| crystal | space group | system | theory | remark | result | observed |
|---|---|---|---|---|---|---|
| Tb$_2$C$_2$Te | C2/c, #15 | - | r2SCAN | - | enthalpy of formation -0.9 eV per atom | - |
| wurtzstannite Cu$_2$ZnSiSe$_4$ | - | - | DD-r2SCANH with spin-orbit coupling | - | calculated band gap 1.7 eV | band gap = 2.35 eV (roughly, a direct gap, at room temperature, by electrolyte electroreflectance, on a single crystal) |
| PbGe$_2$As$_3$ | C2/m, #12 | - | optB86b-vdW | - | calculated density 6.38 g/cm³; energy relative to competing phases 114 meV per atom; N(E$_F$) 0.16 per eV per atom | - |
| BaRhSn | P4/nmm, #129 | - | r2SCAN | - | enthalpy of formation -0.6 eV per atom | - |
| Sr6YIn(BO3)6 | R-3 | - | HSE06 | - | calculated smallest direct gap 6.09 eV; calculated density 4.41 g/cm³ | - |
| NbF4 | I4/mmm | (001) surface | r2SCAN+rVV10 | - | ionisation energy 6.2 eV | - |
| ruarsite (RuAsS) | P21/c | (010) surface | r2SCAN | - | E$_{surf}$ 1.3 J/m2 | - |
| Fe$_3$CoGa (510) | Cm, #8 | - | r2SCAN | - | E$_{surf}$ 2.1 J/m2 | - |
| Hf$_3$TcIn$_2$ | P4/mmm, #123 | - | r2SCAN | - | calculated density 11.78 g/cm³; energy relative to competing phases 41 meV per atom; E$_{coh}$ per atom 5.37 eV per atom; N(E$_F$) 0.44 per eV per atom | - |
| Nb$_2$GaC MAX phase | - | - | PBEsol | - | B$_0$ 192 GPa | - |
| La$_2$Ni$_3$Ge | R$\bar{3}$m, #166 | - | r2SCAN | - | B$_0$ 104 GPa | - |
| Ta$_2$S | Pbcm, #57 | - | r2SCAN | - | calculated density 12.41 g/cm³; energy relative to competing phases 27 meV per atom; E$_{coh}$ per atom 7.00 eV per atom; N(E$_F$) 0.33 per eV per atom | - |
| alpha-SrSiO3 | C2/c | - | DD-RSH-CAM | - | calculated band gap energy E$_g$ from DD-RSH-CAM 8.96 eV | - |
| ordered CdTe$_{0.2}$S$_{0.8}$ (100) | I$\bar{4}$m2, #119 | - | r2SCAN | - | E$_{surf}$ 0.4 J/m2 | - |
| FeNi$_3$Be$_2$ | P4/mmm, #123 | - | r2SCAN | - | enthalpy of formation -0.3 eV per atom | - |
| Nd$_4$O$_4$Se$_3$ | Amm2, #38 | - | r2SCAN | - | elastic shear modulus 35 GPa; Young's modulus 92 GPa | - |
| Ca3Si2P4 | P21/c | - | r2SCAN | - | enthalpy of formation -1.0 eV per atom | - |
| TiPd$_3$Al | Cmcm, #63 | - | r2SCAN | - | net magnetization 0.0 Bohr magnetons per atom | - |
| Mo$_7$TeF$_{48}$ | Im$\bar{3}$m, #229 | - | HSE06+D3 | - | calculated band gap 6.3 eV | - |
| Mn$_3$Fe (110) | Pmmm, #47 | - | the study of adsorption in BEEF-vdW (on RPBE's structures) | - | BEEF-vdW ensemble uncertainty in the O adsorption energy 0.35 eV | - |
| Ba$_3$Sn$_2$ | R$\bar{3}$, #148 | - | r2SCAN | the magnetic order is undecided | maximum atomic magnetic moment μ$_{max}$ 0.03 μB; μ$_{0M}$ 0.01 T; magnitude of the spin polarisation P at the Fermi energy 8 % | - |
| CdSiP2 | P-4m2 | - | r2SCAN+rVV10 | - | enthalpy of formation -0.2 eV per atom | CdSiP2 (I-42d): formation enthalpy = -108.8 kJ/mol |
| Cu4ZrS4 | I-42m | - | HSE06 | - | calculated band gap 2.8 eV | - |
| InTi$_5$N$_4$ | P6$_3$/mmc, #194 | - | r2SCAN | the magnetic order is undecided | maximum atomic magnetic moment μ$_{max}$ 0.19 μB; μ$_{0M}$ 0.05 T; magnitude of the spin polarisation P at the Fermi energy 17 %; FM stabilisation energy against the most favourable competing order 1 meV per magnetic atom | - |